Compound	Space group	Case	Functional	Remark	Result	measured
Cu₈In₃Sn	P3m1	point defect V_In× (next to 12 Cu and 4 In), 36-site supercell, all Δμ = 0 relative to the elemental phases	HSE06	doubtful: it includes the strain energy of another functional's geometry	formation energy 0.33 eV	-
Ca₂Au₃InAl₄	P-4m2	point defect V_Au× (4-fold site), 30 atoms per supercell	optB88-vdW	-	density of states within about 0.4 eV of the Fermi level 0.439 states/eV per atom	-
Sr3Mg2Zn7	C2/m	(100) surface, 14.0 Å film	r2SCAN+SOC	doubtful: it includes the strain energy of another functional's geometry	surface energy 0.71 J/m²	-
Hf₆ZrTi₂(10-10) surface	P6/mmm	slab thickness = 12.6 Å	HSE06	-	work function 3.33 eV	-
Sr₃MgAg₈	Cm	point defect V_Ag× (site 2 of 4), 36 atoms per supercell	optB88-vdW	-	density of states within about 0.4 eV of the Fermi level 0.494 states/eV per atom	-
Cd₂ZnS₂Te	Imm2	-	SG4	doubtful: it includes the strain energy of another functional's geometry	formation energy -0.47 eV per atom	-
CuPt-ordered In₂PAs	-	-	PET-MAD-S 1.6 (machine-learned potential)	-	volume 27.0 Å³ per atom	-
SrAg₂Al₅	Immm	point defect Au_Ag, on 1 of 8 sublattice sites	PBEsol	-	density of states within about 0.4 eV of the Fermi level 0.296 states/eV per atom	-
Nb₁₀CuRh	C2/m	-	HSE06	-	calculated band gap 0.00 eV	-
Li₂SrGeS₄(100) surface	I-42m	slab thickness = 13.0 Å	r²SCAN	doubtful: it includes the strain energy of another functional's geometry	surface energy 0.49 J/m²	-
Sr₂LaLuF₁₀	C2	-	AM05	doubtful: it includes the strain energy of another functional's geometry	energy of mixing from SrLuF5 and SrLaF5 in the C2/c structure 8.824 meV/atom	-
LiFePb2O6	-	(010) film, about 8 Å thick (on the ordered crystal's own axes)	BEEF-vdW	not the ground state	net magnetic moment 0.34 μB per atom	-
Cd₅STe₄(100) surface	I-4m2	slab thickness = 9.0 Å	HSE06	-	calculated smallest direct gap 2.021 eV	-
YPtAu₂	I4/mmm	-	SOGGA	doubtful: it includes the strain energy of another functional's geometry	formation energy -0.74 eV per atom	-
LaZrGe	P4/nmm	-	r²SCAN	-	lattice constant a 4.313 Å; lattice constant c 8.301 Å	-
SrCu₂In₅(001) surface	C2/m	slab thickness = 8.1 Å	r²SCAN	-	mean distance to the nearest neighbour 2.703 Å; distance between the film's outermost nuclei 6.734 Å; shortest distance between two atoms 2.600 Å	-
CsAg₃Br₆	P1	point defect V_Br× (site 6 of 6), 30 atoms per supercell	TASK	-	calculated widest gap near the Fermi level 3.180 eV	-
Mo₂RhPt	P4/mmm	point defect Mo_Pt×, 32 atoms per supercell	MVS	-	density of states within about 0.4 eV of the Fermi level 0.730 states/eV per atom	-
BaAl₂Si₂(101) surface	I4/mmm	slab thickness = 8.0 Å	LDA	-	density of states within about 0.2 eV of the Fermi level 0.299 states/eV per atom	-
auricupride (AuCu₃)	-	point defect Ag_Au, on 1 of 8 sublattice sites	r²SCAN	-	substitution energy 0.55 eV	-
CdSb₂O₆	P-31m	point defect Hᵢ×, 27 atoms per supercell	BLYP	-	calculated widest gap near the Fermi level 1.542 eV; calculated gap between filled and empty levels 0.000 eV	CdSb2O6 (P-31m): optical gap 3.48 eV (at an unstated temperature, from a diffuse-reflectance Tauc plot, on a powder)
Nb₅W	Cmmm	point defect W_Nb× (next to 8 Nb), Nb-rich environment, 24 atoms per supercell	MACE-MPA-0 (machine-learned potential)	-	formation energy -0.01 eV	-
La2NiS	Cmcm	neutral La vacancy (7-fold site), 32-atom cell, from the pure elements	rev-vdW-DF2	doubtful: it includes the strain energy of another functional's geometry	formation energy 3.09 eV	-
La3Ir3Ga2	Cmcm	(110) surface, 7.8 Å film	r2SCAN+D3(BJ)	-	surface energy 1.41 J/m²	-